Simulation summary

crystal  space group  theory  theoretical minimum direct band gap [eV]  theoretical Eg^SOC [eV]  volumetric mass density [g/cm³]  energy above the convex hull of competing phases [meV/atom]  expt.
PdPS  Pbcn, #60  HSE06+D3  1.97  1.75  5.44  -67  band gap = 1.4 eV (single crystal, 300 to 450 K, thermal gap, twice the activation energy, resistivity vs temperature), band gap = 1.45 eV, density = 5.13 g/cm³ (single crystal, directly measured)